Compound & Symmetry & Case & experimental value & Functional & Remark & Result \\
\hline
orthorhombic boron nitride & #42 & - & BN (F-43m): volume 5.91 Å³/atom (diffraction) & r²SCAN+rVV10 & - & volume 9 Å³/atom \\
tetragonal IrNi2Cu & #123 & - & - & MACE-MPA-0 (machine-learned potential) & - & energy relative to the Pmmm order 49.12 meV/atom \\
copper(II) oxide & - & ultrathin sheet, +1.2% in-plane uniaxial strain perpendicular to the shortest lattice vector & - & PBEsol & doubtful & energy relative to the unstrained cell 0.673 meV/atom \\
Pt4GeSi & P-6m2 & - & - & PET-OMat-S (machine-learned potential) & - & lowest optical phonon at the zone centre (negative if imaginary) -150.0 cm⁻¹ \\
ilmenite magnesium metastannate & - & - & - & HSE06 & - & calculated smallest direct gap 4.888 eV \\
rhombohedral Ba2CuB6O12 & #148 & - & - & PET-OMat-S (machine-learned potential) & - & volume 12 Å³/atom \\
TiO2-II & Pbcn & -0.5% uniaxial strain along [001] & unstrained TiO2 (rutile, P42/mnm): highest zone-centre phonon 826 cm⁻¹ (single crystal, B2g mode) & vdW-DF-C09 & without LO-TO splitting & highest zone-center phonon frequency 817 cm-1 \\
ScCu2InO4 & P-3m1 & +1% uniaxial strain along [1-100] & - & MACE-MPA-0+D3(BJ) (machine-learned potential) & - & energy relative to the unstrained cell 0.614 meV/atom; uniaxial stress, positive in tension 1.457 GPa \\